Computed values

formula & space group & case & functional & calculated min. direct gap [eV] & lab value \\
\hline
zincblende boron phosphide & F-43m, No. 216 & uniaxial strain ε = +1.5% along [111] & GW (G0W0@PBE) & 4.068 & BP (F-43m): smallest direct gap = 4.25 eV (film, photo- and electroreflectance) \\
In2PAs & P-4m2, No. 115 & - & r2SCAN+rVV10 & 0.560 & - \\
B2AsSb & R3m, No. 160 & uniaxial strain ε = +3% along [0001] & PBE0@PBE & 2.919 & - \\
Sc3AlN4 & P-6m2, No. 187 & - & GW (G0W0@PBE) & 2.851 & - \\
CdBeSeTe & P3m1, No. 156 & - & PBEsol & 0.420 & - \\
rocksalt magnesium sulfide & Fm-3m, No. 225 & at p = 15 GPa & GW (G0W0@PBE) & 6.608 & - \\
potassium tetrabromopalladate(II) & P4/mmm, No. 123 & - & PBE0 & 3.287 & optical gap = 1.82 eV (single crystal, 8 K, optical absorption) \\
Sc2InN3 & I4/mmm, No. 139 & uniaxial strain ε = -2.4% along [001] & TPSS & 0.573 & - \\
lonsdaleite silicon & - & uniaxial strain ε = +0.8% along [11-20] & LDA (VWN) & 0.838 & unstrained Si (Fd-3m): smallest direct gap = 3.4 eV (298 K, at Γ) \\
CaBe2P2 & P-3m1, No. 164 & constrained to the CaBe2As2 lattice & GW (G0W0@PBE) & 2.753 & - \\
InAlN2 & P3m1, No. 156 & ε_biax = +1.6% in the (0001) plane & GW (G0W0@PBE) & 1.903 & Al0.5In0.5N (alloy, wurtzite, P63mc): optical gap = 2.56 eV (film, sputtered on sapphire, degenerate n-type 10^20-10^21 cm-3, Burstein-Moss shifted) \\
carbon & Fd-3m, No. 227 & ε_biax = -1% in the (001) plane & PBE & 5.520 & unstrained C (diamond, Fd-3m): smallest direct gap = 7.3 eV (298 K) \\
marcasite-type FeSe2 & Pnnm & +2% uniaxial strain along [001] & GW (G0W0@PBE) & 0.772 & - \\
Ga2AlN3 & I-4m2 & on the lattice of In2AlN3 & HSE06@PBE & 2.093 & Ga2AlN3 (alloy, P63mc): band gap = 4.09 eV (film, photoluminescence peak) \\
zincblende indium phosphide & - & uniaxial strain ε = -0.75% along [001] & HSE06 & 1.263 & unstrained InP (F-43m): band gap = 1.35 eV (300 K) \\
B4 zinc oxide & - & ε_biax = -0.75% in the (0001) plane & PBEsol & 0.711 & unstrained ZnO (P63mc): band gap = 3.2 eV (bulk) \\